chalcopyrite AgAlS2 (I-42d, no. 122) was studied in GGA-PBEsol (remark: doubtful), where its average lattice thermal conductivity at 300 K equals 1.248 W/(m K), its κ_L (⊥ c, 300 K) equals 1.280 W/(m K) and its orientation-averaged phonon thermal conductivity at 300 K for isotopically pure material equals 1.253 W/(m K).

Within GFN1-xTB (tight binding), ordered In0.6Ga0.2Al0.2N (R3m, no. 160) (+3% biaxial strain in the (10-10) plane) is found to have a strain energy E_s of 11.68 meV/atom and an average in-plane stress (tensile positive) of 3.994 GPa.

Within r²SCAN, KLaS2 (R-3m, no. 166) (+1.5% uniaxial strain along [1-100]) (remark: without LO-TO splitting) is found to have an ω_max(Γ) of 241 cm^-1.

Within GGA-PBEsol, LuGaB2O6 (R-3) is found to have an electron band mass of 0.58 mₑ.

Within LDA, BaTa2P2 (I4/mmm, no. 139) is found to have a formation energy from the elements of -0.8 eV atom⁻¹.

Within GGA-PBEsol, CdZnGe2SbP3 (P1) (at 8 GPa) is found to have a calculated bandgap of 0.6 eV.

In the lab, unstrained WS2 (P63/mmc) shows a volume of 17.68 Å³/atom (diffraction). 2H-WS2 (P63/mmc, no. 194) (+1% biaxial strain in the (0001) plane) was studied in r2SCAN+D3(BJ), where its volume equals 18 A^3/atom.

Within MS-PBEl, MgLaZnIn (F-43m, no. 216) is found to have a formation energy from the elements of -0.4 eV atom⁻¹.

Within GGA-PBEsol, ordered Si0.5Ge2.5N4 (Cc, no. 9) is found to have a wavenumber of the lowest-lying optical phonon at the Brillouin zone centre (negative if imaginary) of 114.3 cm^-1, a relative permittivity ε_r (electronic contribution, averaged over directions) of 5.029 and a n_∞ (orientational average) of 2.243.

TlMgRhI6 (P312, no. 149) was studied in r²SCAN, where its formation energy from the elements equals -0.8 eV atom⁻¹.

Within rSCAN, NbW (P4/nmm) is found to have a N(E) within ~0.2 eV of E_F of 0.575 states/eV per atom and a Fermi-surface average of v_F of 7.513 10⁵ m/s.

TiCu4Al (F-43m) was studied in GGA-PBEsol, where its incompressibility equals 154 GPa.

RhPdZn2 (P4/mmm) was studied in rSCAN (remark: doubtful), where its Fermi-surface average of v_F equals 8.123 10⁵ m/s.

Within r²SCAN, pyroxene-type BiGaO3 (remark: without LO-TO splitting) is found to have an ω_max(Γ) of 738 cm^-1.

Y4AsP2Se (P2/m, no. 10) was studied in PET-OMat-S (machine-learned potential), where its incompressibility equals 79 GPa.

Within PET-OMat-S (machine-learned potential), Hf2ZnN (R-3m, no. 166) (+1.2% biaxial strain in the (0001) plane) is found to have a volume of 16 A^3/atom.

Ga2Al5P4As3 (R3m) was studied in r²SCAN (remark: without LO-TO splitting), where its ω_max(Γ) equals 465 cm^-1.

PoTe3Se8 (P2/m, no. 10) was studied in r2SCAN+D3(BJ), where its volumetric mass density equals 6.029 g/cm^3, its mean NN distance equals 2.823 Å, its cell parameter a equals 6.865 Å, its b-axis lattice constant equals 3.970 Å, its c-axis lattice parameter equals 12.57 Å and its conventional unit-cell parameter β equals 100.3 °.

ordered GaP0.2As0.2Sb0.6 (R3m, no. 160) was studied in v2-sregTM, where its calculated bandgap equals 0.0 eV.

Within PET-OMAD-S (machine-learned potential), GaAl7Sb8 (P3m1) (remark: without LO-TO splitting) is found to have an ω_max(Γ) of 319 cm^-1.

ZrOHI (R-3m) (at 2 GPa) was studied in HSE06+D3(BJ), where its calculated smallest direct gap equals 3.190 eV.

NiAs-type TiS (-3.6% uniaxial strain along [1-100]) was studied in GGA-PBEsol, where its N(E) within ~0.2 eV of E_F equals 0.452 states/eV per atom, its Fermi-surface average of v_F equals 2.904 10⁵ m/s, its strain energy E_s equals 10.32 meV/atom and its uniaxial stress (tension positive) equals -7.175 GPa.

Within GAM, ordered HfCl2I1.5Br0.5 (P1, no. 1) is found to have an electron band mass of 2.10 mₑ.

ScNbMoGa (Cmm2) was studied in LDA, where its N(E) within ~0.4 eV of E_F equals 0.716 states/eV per atom.

Sr2Cu2CdO2Se2 (I4/mmm, no. 139) was studied in HSE, where its incompressibility equals 71 GPa.

Within LDA, RbKN2F (C2/m, no. 12) is found to have a volume of 18 A^3/atom.

Within PET-OMat-S (machine-learned potential), LiNi2P2 (I4/mmm, no. 139) (+4.5% biaxial strain in the (001) plane, other dimensions held) is found to have a strain energy E_s of 39.00 meV/atom and an average in-plane stress (tensile positive) of 9.650 GPa.

Mg5ZnSSe2Te3 (Pm, no. 6) was studied in PBEsol+D3(BJ) (remark: doubtful: it includes the strain energy of another functional's geometry), where its Zn6SSe2Te3–Mg6SSe2Te3 mixing energy (Pm endmembers as reference) equals 19.34 meV/atom.

Experiment gives NiMn (Pm-3m) a volume of 13.23 Å³/atom (diffraction). β-NiMn was studied in PET-OMat-S (machine-learned potential), where its volume equals 12 A^3/atom.

CaCoGeSi2 (I4mm, no. 107) was studied in HSE, where its calculated bandgap equals 0.0 eV.

BaGa2SiSe6 (P1) was studied in PET-OMat-S (machine-learned potential), where its volume equals 28 A^3/atom.

In2Sb2TeSe5 (Pm) was studied in rVV10, where its electron band mass equals 0.25 mₑ.